At the SevenNet-l3i5 (machine-learned potential) level, SrCaSn2O6 (P4/mmm) (remark: without LO-TO splitting) shows a top optical phonon of 763 cm⁻¹.
At the MACE-MPA-0+D3(BJ) (machine-learned potential) level, ordered Ga0.2Al0.8Sb (#44) shows an energy of formation of -0.09 eV per atom.
According to DFT (PBEsol), Mg2LaTaO6 (#148) ((0001) plane strained biaxially by -1%) has a mean electron mass of 1.41 electron masses.
At the WC level, LiBiZrTiO6 (#8) shows a hole mass (harmonic mean over directions) of 1.785 m_e.
According to DFT (PBE), MnFe2Si (#166) ((11-20) plane strained biaxially by -3%, remaining dimensions unchanged) (remark: doubtful) has a net moment of 0.00 μB per atom. Experiment gives unstrained MnFe2Si (Fm-3m) a saturation moment per atom of 0.4625 μB (2 K, spontaneous magnetization).
At the DFT (PBE) level, iridium ditelluride (#205) (-1.5% [111] uniaxial strain) shows a lattice constant a of 6.529 Å, a density of 10.68 g/cm³, a mean distance to the nearest neighbour of 2.684 Å, a shortest distance from Ir to its first shell of neighbours of 2.677 Å, a longest distance from Ir to its first shell of neighbours of 2.708 Å and a mean transverse strain of 0.485 %. Experiment gives unstrained IrTe2 (P-3m1) a density of 10.3 g/cm³ (X-ray density). Experiment gives unstrained IrTe2 (Pa-3) a = 6.432 Å (powder).
At the r2SCAN+rVV10 level, 1T-hafnium diselenide (-1.5% strain along [11-20], no Poisson relaxation) shows an energy relative to the unstrained cell of 2.428 meV/atom and a uniaxial stress, positive in tension of -2.009 GPa.
According to MACE-MPA-0 (machine-learned potential), Zn6Te5O (P31m) has a bulk modulus of 50 GPa.
According to DFT (PBEsol), ordered In0.5Al0.5Sb (#156) has a volume of 31.6 Å³ per atom.
At the PBE0 level, stishovite (silicon dioxide) shows a computed band gap of 7.96 eV. Experiment gives it an optical gap of 8.75 eV (single crystal, 290 K, optical absorption threshold).
According to DFT (PBE), Zr4CoAu (I422) has an energy of formation of -0.29 eV per atom.
According to PET-OMat-S (machine-learned potential), hexagonal tungsten disilicide (#180) ((0001) plane strained biaxially by -2.4%) has an energy relative to the unstrained cell of 19.14 meV/atom and a mean in-plane stress, positive in tension of -10.05 GPa.
According to PBE+D3, Mg3Sn2O5 (#71) has a computed band gap of 0.00 eV.
At the DFT (PBEsol) level, AgLiMn2O4 (#25) shows a density of states within about 0.2 eV of the Fermi level of 0.376 states/eV per atom, a spin polarisation near the Fermi level of 53.46 % and a largest spin moment on one atom of 3.781 μB.
According to DFT (PBEsol), half-Heusler ErNiSb (remark: doubtful) has a density of states within about 0.2 eV of the Fermi level of 1.610 states/eV per atom and a spin polarisation near the Fermi level of -82.61 %.
At the PW91 level, MoAg (#166) shows an energy of formation of 0.50 eV per atom.
According to DFT (PBE), B2 CoFe (Pm-3m) (-2% biaxial strain in the (001) plane) has a lowest optical phonon at the zone centre (negative if imaginary) of 246.3 cm⁻¹.
At the DFT-LDA level, WSTe (#160) (at a pressure of 2 GPa) shows a hole mass (harmonic mean over directions) of 0.741 m_e.
According to DFT (PBEsol), vanadium dioxide(B) has a density of states within about 0.4 eV of the Fermi level of 0.432 states/eV per atom, a spin polarisation near the Fermi level of 85.53 % and a largest spin moment on one atom of 1.110 μB.
At the RPBE level, CoF3 (R-3c) (remark: doubtful) shows a volume of 12.2 Å³ per atom. In the lab, CoF3 (R-3c) shows a volume of 12.09 Å³/atom (diffraction).
At the DFT-LDA level, BaPbS2 (#166) shows a computed band gap of 1.62 eV.
At the DFT (PBEsol) level, InNbS4 (#166) (at a pressure of 5 GPa) (remark: doubtful) shows a density of states within about 0.2 eV of the Fermi level of 0.479 states/eV per atom.
According to rev-vdW-DF2, SnMoS2Se2 (P-6m2) (+1% biaxial strain in the (0001) plane) has an energy relative to the unstrained cell of 2.454 meV/atom and a mean in-plane stress, positive in tension of 1.915 GPa.
At the DFT (PBE) level, TiAs (P63/mmc) (-2% biaxial strain in the (0001) plane) shows a volume of 17.1 Å³ per atom.